Task: estimate the HSE06 result for a neutral Te vacancy in CuMgInTe3 (space group Cm) (Te-rich).
Answer: defect formation energy 2.18 eV

Task: estimate the r2SCAN+rVV10 result for Heusler MgPd₂Sb.
Answer: bulk modulus 124 GPa

Task: estimate the r²SCAN result for B2 LuZn.
Answer: volume 20.9 Å³ per atom
In the lab, it shows a volume of 21.27 Å³/atom (diffraction).

Task: estimate the r2SCAN+rVV10 result for Ag₂HgSiTe₃Se (space group #8).
Answer: energy of formation -0.14 eV per atom

Task: estimate the the study of doping limits (r2SCAN+rVV10, against HSE06's band edges) result for skutterudite Sn₃Ir₂Se₃ (space group #148).
Answer: n-type doping limit below the conduction-band bottom 0.45 eV and p-type doping limit above the valence-band top -0.79 eV

Task: estimate the HSE06 result for Sc3SbO6 (space group R-3).
Answer: calculated least direct gap 2.93 eV and calculated band gap with spin-orbit coupling 2.83 eV

Q: What does HSE06 give for Sc6AsS4 (space group Cmcm)?
A: The calculated band gap is 0.00 eV.

Task: estimate the r2SCAN0 result for Zn8ScTi7F48 (space group R-3) (remark: the magnetic order is undecided).
Answer: largest atomic moment 0.12 μB and magnetisation 0.01 T